DFT results

Compound	Space group	System	Method	Volume [Å³ per atom]	expt.
Ba2SmCu4O8	Cmmm	-	r²SCAN	13.6	-
CrGeO4	Cmmm	-	r²SCAN+U	9.5	-
TlNbO4	C2/c	-	r²SCAN	12.4	-
Nb6AlC4	Cmcm	-	r²SCAN	13.0	-
Mg4Te3Se	P-4m2	-	r²SCAN+rVV10	31.4	-
Li4Ba3As4	Immm	-	r²SCAN	24.4	-
Ti3Bi	P63/mmc	non-spin-polarized	r²SCAN	18.5	-
BaGdPd4Si4	P4/mmm	-	r²SCAN	19.2	-
SrNiSn	P21/c	-	r²SCAN	24.9	-
Cu2MgSiSeS3	Cm	-	r²SCAN	19.4	-
alpha-PbO2-type SnO2	Pbcn	-	HSE06	11.8	SnO2 (P42/mnm): volume 11.97 Å³/atom (diffraction)
chalcopyrite MgSnAs2	-	-	r²SCAN	27.6	-
BaSrZr2O6	I4mm	-	r²SCAN+rVV10	14.5	-
SrCaPrSbO6	P-1	-	r²SCAN	14.4	-
SrAuIn3	I4mm	-	r²SCAN	26.4	-
Cs2TaCl4F2	C2/m	-	r²SCAN+rVV10	28.3	-
TaNb3In2C2	P3m1	-	r²SCAN	15.8	-
Sr2CdSbP	Cmc21	-	r²SCAN+rVV10	30.0	-
BiAlTeO6	P-31c	-	r²SCAN+rVV10	12.3	-
HfTaB4	P6/mmm	-	r²SCAN	9.5	-
CaPdBi	Pnma	-	r²SCAN+rVV10	23.8	-
AgMg2AlS4	I-42m	-	r²SCAN	21.9	-
Ti4Al3	P6/mmm	-	r²SCAN	16.2	-
Cs2Sr(CO3)2	R-3m	-	HSE06	18.2	-
RuP3	P-1	-	HSE06	15.0	-
Sr2BeO3	C2/c	-	r²SCAN	14.7	-
BaCdF4	Cmc21	-	r²SCAN+rVV10	16.6	-
In3Se2	R-3m	-	r²SCAN+rVV10	28.6	-
Ba3Y4O9	R32	-	r²SCAN0	16.9	-
SrPt3As	P4mm	-	r²SCAN	19.4	-
ZnSnF6	R-3	-	r²SCAN+U	13.3	volume 13.55 Å³/atom (diffraction)
TlIn5S8	Cm	-	r²SCAN+rVV10	23.5	-